compound, space group, case, theory, remark, result, expt.
ordered PbS₀.₄Se₀.₆, No. 139, "(100) face, thickness t = 4.3 Å", PBEsol, -, mean distance to the closest neighbouring atom 2.769 angstrom; vertical distance between the film's topmost and bottommost nuclei 2.414 angstrom; minimum atomic pair distance r_min 2.708 angstrom, -
lithium tantalum niobium oxide (Li₂TaNbO₆), No. 38, "(010) face, thickness t = 6.6 Å", PBE, -, EA 3.85 eV, -
antifluorite dimagnesium germanide, No. 225, "(111) face, thickness t = 14.7 Å", PET-OMAD-S (machine-learned potential), -, surface energy 0.64 J/m², -
L11 PdPt, -, "(112̄0) face, thickness t = 9.6 Å", PBE, doubtful: it includes the strain energy of another functional's geometry, surface energy 1.77 J/m², -
alpha-PbF2, Pnma, "(001) surface, 11.5 Å film", HSE06@PBE, -, calculated Eg (direct) 5.856 eV, "bulk PbF2 (cubic, Fm-3m): band gap = 5.0 eV"
L10 NiFe, -, "(110) face, thickness t = 7.0 Å", PW91, -, average DOS within approximately ±0.2 eV of the Fermi level 1.044 states/eV per atom; electron spin polarization in an energy window around EF -65.82 %; max. atomic spin moment ms 2.901 μB, -
C54-titanium disilicide, -, "(001) face, thickness t = 17.0 Å", PET-MAD-S 1.6 (machine-learned potential), -, surface energy 1.94 J/m², -
nickel diantimonide (NiSb₂), No. 58, "(010) face, thickness t = 15.9 Å", PBE, -, average DOS within approximately ±0.2 eV of the Fermi level 0.504 states/eV per atom, -
GaNO₄, No. 82, -, HSE06@PBE, -, calculated E_gap 6.34 eV, -
BiSbS₃, No. 160, -, PBE+D3(BJ), -, formation energy -0.41 eV/atom, -
monoclinic Cu2GeS3, Cc, "(010) surface, 16.7 Å film", r2SCAN, doubtful: it includes the strain energy of another functional's geometry, surface energy 0.49 J/m², -
Sr2SnZrO6, I4/m, -, HSE03, -, calculated E_gap 5.55 eV, -
HfGeW₂O₁₀, No. 25, -, PBEsol, -, mean interatomic distance between germanium and its 7 nearest neighbouring atoms 2.367 angstrom, -
CoRh2O4, I41/amd, "In substituting for Co, 1 in 4", PBEsol, -, ΔE_sub -0.63 eV, -
Sc2Ga2SiO8, C2/m, -, PBE, doubtful: it includes the strain energy of another functional's geometry, formation energy -2.54 eV/atom, -
In2SiS, R3m, "(11-20) surface, 8.5 Å film", LDA, -, ionization potential (IP) 5.03 eV, -
intermetallic Ti₃Sn, No. 221, -, PBEsol, -, a-axis length 4.112 angstrom, -
bismuth ruthenium oxide (BiRuO₃), No. 161, -, PBE, -, formation energy -0.89 eV/atom, -
LiCaHSiO4, P21, -, MACE-MPA-0+D3(BJ) (machine-learned potential), -, shear modulus (VRH average) 51.84 GPa; Hill Young's modulus EH 128.5 GPa; maximum zone-centre vibrational frequency of the computational cell 2093 cm-1; VRH Poisson's ratio 0.239; longitudinal wave velocity of the polycrystalline aggregate 7.499 km s⁻¹; S-wave velocity of the polycrystalline material 4.390 km s⁻¹, -
intermetallic Mg₆HgSn, No. 123, "substitutional Zn on the Sn site, 1-in-4 replacement", PW91, -, average DOS within approximately ±0.4 eV of the Fermi level 0.389 states/eV per atom, -
ordered Mg₀.₃₇₅Zn₀.₆₂₅O, No. 44, -, HSE06@PBE, -, calculated width of the largest electronic gap close to EF 3.326 eV; calculated energy gap between occupied and unoccupied states 3.326 eV, -
GaAl5PAs5, Pm, -, r²SCAN+D3(BJ), doubtful: it includes the strain energy of another functional's geometry, formation energy -0.59 eV/atom, -
HfTiCN, No. 160, "(112̄0) face, thickness t = 4.7 Å", vdW-DF-cx, -, average DOS within approximately ±0.2 eV of the Fermi level 0.359 states/eV per atom, -
AlGa₂P₂As, No. 8, "(010) face, thickness t = 7.8 Å", r2SCAN, -, ionization potential (IP) 5.61 eV, -
titanium iridium silicide (Ti₃IrSi₄), No. 6, -, PET-MAD-S 1.6 (machine-learned potential), -, formation energy -0.65 eV/atom, -
ruthenium palladium nickel germanide (RuPd₂NiGe₂), No. 115, "(001) face, thickness t = 13.0 Å", PBE, -, surface energy 1.15 J/m², -
TaNbN2, P-3m1, "(10-10) surface, 10.0 Å film", MACE-MPA-0 (machine-learned potential), -, surface energy 2.02 J/m², -
iron platinum palladium boride (Fe₂PtPdB₂), No. 42, -, PBE, -, a-axis length 4.596 angstrom; b-axis lattice constant 7.365 angstrom; cell length c 7.730 angstrom; ρ 11.04 g/cm³; mean distance to the closest neighbouring atom 2.277 angstrom; mean interatomic distance between palladium and its 4 nearest neighbouring atoms 2.263 angstrom, -
caesium hexafluoroplatinate(IV) (Cs₂PtF₆), No. 225, -, PET-MAD-S 1.6 (machine-learned potential), -, volume 20.4 A^3/atom, -
hcp Mg, P63/mmc, -, PET-OMAD-S (machine-learned potential), -, volume 22.4 A^3/atom, volume = 23.79 Å³/atom (diffraction)
HfGeO4, I41/a, "neutral Ge vacancy, 24-atom cell, from the pure elements", SevenNet-l3i5 (machine-learned potential), -, energy of formation 11.08 eV, -
hafnium zirconium titanium telluride (HfZr₂TiTe₈), No. 10, -, r²SCAN+rVV10, doubtful: it includes the strain energy of another functional's geometry, excess enthalpy over a mechanical mixture of P2/m Hf₃TiTe₈ and P2/m Zr₃TiTe₈ 0.862 meV atom⁻¹, -